Simulation summary

PBE run on monoclinic Tm2NiSiO6 (P21/c, #14) (remark: 4f moments left out) finished: largest local moment = 1.55 μ_B, μ_0M_s = 0.23 T, E(lowest non-FM order) − E(FM) = 0.0 meV per magnetic atom
r2SCAN+U run on orthorhombic potassium ferrate(V) (Fmm2, #42) finished: largest local moment = 2.33 μ_B, μ_0M_s = 0.00 T, E(lowest non-FM order) − E(FM) = -6.1 meV per magnetic atom
r2SCAN+rVV10 run on rhombohedral MnFe2S4 (R3m, #160) finished: largest local moment = 3.87 μ_B, μ_0M_s = 0.43 T, magnitude of the spin polarization at the Fermi level = 5 %, E(lowest non-FM order) − E(FM) = -239 meV per magnetic atom
PBE run on Ni2Mn5O12 (P-1) finished: largest local moment = 2.33 μ_B, μ_0M_s = 0.00 T, E(lowest non-FM order) − E(FM) = -113 meV per magnetic atom
r2SCAN+rVV10 run on rhombohedral BiMnTe2I (R3m, #160) finished: largest local moment = 4.52 μ_B, μ_0M_s = 0.00 T, E(lowest non-FM order) − E(FM) = -2 meV per magnetic atom
r2SCAN+U+rVV10 run on monoclinic V2O3(OH)2 (C2/m, #12) (remark: the magnetic order is undecided) finished: largest local moment = 0.79 μ_B, μ_0M_s = 0.27 T, E(lowest non-FM order) − E(FM) = 1 meV per magnetic atom
r²SCAN run on triclinic Na6Cu9(PO4)8 (P-1, #2) (remark: the magnetic order is undecided) finished: largest local moment = 0.70 μ_B, μ_0M_s = 0.02 T, E(lowest non-FM order) − E(FM) = -10 meV per magnetic atom
r²SCAN run on tetragonal NiMn2N2 (I4/mmm, #139) finished: largest local moment = 3.19 μ_B, μ_0M_s = 0.00 T, magnitude of the spin polarization at the Fermi level = 0.0 %, E(lowest non-FM order) − E(FM) = -152 meV per magnetic atom
r2SCAN+U run on triclinic CoMn2ReO6 (P-1, #2) finished: largest local moment = 4.10 μ_B, μ_0M_s = 0.20 T, E(lowest non-FM order) − E(FM) = -16 meV per magnetic atom
r²SCAN run on monoclinic SrNi3O6 (C2/m, #12) (remark: the magnetic order is undecided) finished: largest local moment = 0.79 μ_B, μ_0M_s = 0.19 T, E(lowest non-FM order) − E(FM) = 0.0 meV per magnetic atom
PBE run on hexagonal MnRhP (P-62m, #189) finished: largest local moment = 3.12 μ_B, μ_0M_s = 0.91 T, magnitude of the spin polarization at the Fermi level = 69 %, E(lowest non-FM order) − E(FM) = 78 meV per magnetic atom [expt.: saturation moment per atom = 1.067 μB (single crystal, 2 K, SQUID magnetometry)]
r²SCAN run on tetragonal LuCrO4 (I41/a, #88) finished: largest local moment = 0.77 μ_B, μ_0M_s = 0.00 T, E(lowest non-FM order) − E(FM) = -1 meV per magnetic atom